Computed values

| formula | space group | case | method | remark | result | lab value |
|---|---|---|---|---|---|---|
| NaMg2AlSe4 | I-42m | (100) surface, 9.4 Å film | BLYP+D3 | - | CBM depth below vacuum 3.36 eV | - |
| tetragonal Ag2In2Sn intermetallic | P4/mbm, tetragonal | (101) surface plane, 6.1 Å thick | r²SCAN | - | surface energy γ 0.39 J m-2 | - |
| KBaBi | - | (11-20) film, about 12 Å thick, with Au for the outermost K | GGA-PBEsol | - | mean distance to the closest neighbouring atom 3.219 Å; thickness t measured between outermost atomic centres 9.506 Å; nearest-neighbour separation between a substitutional atom and the host film 2.863 Å | - |
| Ag2SnSbTe4 | P2/m | neutral Sn-on-Sb antisite, 32-atom cell | GGA-PBEsol | - | mean density of states in a window of roughly ±0.4 eV centred on EF 0.350 states/eV per atom | - |
| trigonal CN2Nb6 | P312, trigonal | O_N center (site 2 of 2), 1/6 substitution | GGA-PBEsol | - | energy of substitution -0.87 eV | - |
| monoclinic Al2Ga4N3P3 | P2, monoclinic | Sn_P center (next to 4 Ga), 1/6 substitution | OFR2 | - | energy of substitution 2.81 eV | - |
| trigonal C3N3NbTi5 | P3m1, trigonal | neutral Ti_Nb center, 48 atoms per supercell | mBEEF | - | mean density of states in a window of roughly ±0.4 eV centred on EF 0.330 states/eV per atom | - |
| trigonal Al2Mg2Se3Te2 | P-3m1, trigonal | sheet, 2-layer stack | GAM | - | directional harmonic mean hole mass ⟨1/mh*⟩⁻¹ 0.542 m₀ | - |
| trigonal Hf2ZrSnSe8 (hafnium zirconium tin selenide) | P3m1, trigonal | Al_Sn center, 1/4 substitution | rVV10 | - | energy of substitution -0.59 eV | - |
| trigonal ScPd2In2 intermetallic | P-3m1, trigonal | (0001) surface plane, 10.9 Å thick | r²SCAN | - | mean distance to the closest neighbouring atom 2.719 Å; slab thickness d between the centres of the outermost atoms 9.182 Å; minimum interatomic distance 2.693 Å | - |
| orthorhombic MoInO4 (molybdenum indium oxide) | Cmmm, orthorhombic | - | HSE | - | magnetic moment per atom 0.17 Bohr magnetons per atom | - |
| hexagonal ZrTa2AlC2 (zirconium tantalum aluminum carbide) | P6_3/mmc, hexagonal | neutral V_C center, 48 atoms per supercell | HSE | doubtful: the average over energy may be far from the value at the Fermi level itself, and can even change the other way | mean density of states in a window of roughly ±0.4 eV centred on EF 0.227 states/eV per atom | - |
| orthorhombic Rh3Zn2Al intermetallic | Cmmm, orthorhombic | neutral V_Al center, 36 atoms per supercell | GGA-PBEsol | - | mean density of states in a window of roughly ±0.4 eV centred on EF 0.655 states/eV per atom | - |
| monoclinic AgAuIn2O4 (silver gold indium oxide) | P2/m, monoclinic | - | r2SCANh | - | calculated band gap Eg 1.37 eV | - |
| Na2PbMnBr6 | R3 | I substituting for Br (site 1 of 2), 1 in 18 | HSE | - | calculated largest gap near EF 3.781 eV; calculated highest occupied to lowest unoccupied eigenvalue gap 3.781 eV; total magnetization of the cell 15 μ_B; largest local magnetic moment (spin contribution) 4.674 μ_B | - |
| orthorhombic S4Se3TeZn8 | Pmm2, orthorhombic | neutral S_Se center (site 2 of 2), 32-atom supercell, elemental reference states | GGA-PBEsol | - | defect formation energy -0.30 eV | - |
| orthorhombic Ca3OSi | Imma, orthorhombic | - | M06-SX | - | calculated largest gap near EF 0.642 eV; calculated highest occupied to lowest unoccupied eigenvalue gap 0.642 eV | band gap 0.87 eV (powder, diffuse reflectance) |
| triclinic ordered Ta1.6Nb0.4C | P-1, triclinic | Ti_Ta center (site 1 of 4), 1/16 substitution | r²SCAN | - | mean density of states in a window of roughly ±0.4 eV centred on EF 0.278 states/eV per atom | - |
| trigonal HfS2TaTe2 | P3m1, trigonal | neutral V_Hf center, 24 atoms per supercell | rVV10 | - | mean density of states in a window of roughly ±0.4 eV centred on EF 0.518 states/eV per atom | - |
| ZrS2 (zirconium sulfide) | - | Se_S center in a sheet, doped with 2.08% selenium | HSE | - | valence band maximum below the vacuum level 7.08 eV | - |
| Hg3ZnTe4 | Pc | - | BEEF-vdW | - | heat of formation -0.14 eV/atom | - |
| monoclinic ordered Cs0.4Li0.6I(010) surface | C2/m, monoclinic | 4.7 Å thick | GGA-PBEsol | - | CBM depth below vacuum 1.94 eV | - |
| orthorhombic Na2PdSe2 (sodium palladium selenide) | Cmc2_1, orthorhombic | (100) surface plane, 5.5 Å thick | r²SCAN | - | calculated band gap Eg 0.00 eV | - |
| tetragonal AsGeNb(100) surface | P4/nmm, tetragonal | 7.1 Å thick | PBEsol+DMFT | - | largest persistent d-electron local moment in the paramagnet 0.277 μ_B; instantaneous d-shell moment (maximum over sites) 1.786 μ_B; quasiparticle mass renormalization 1.161 | - |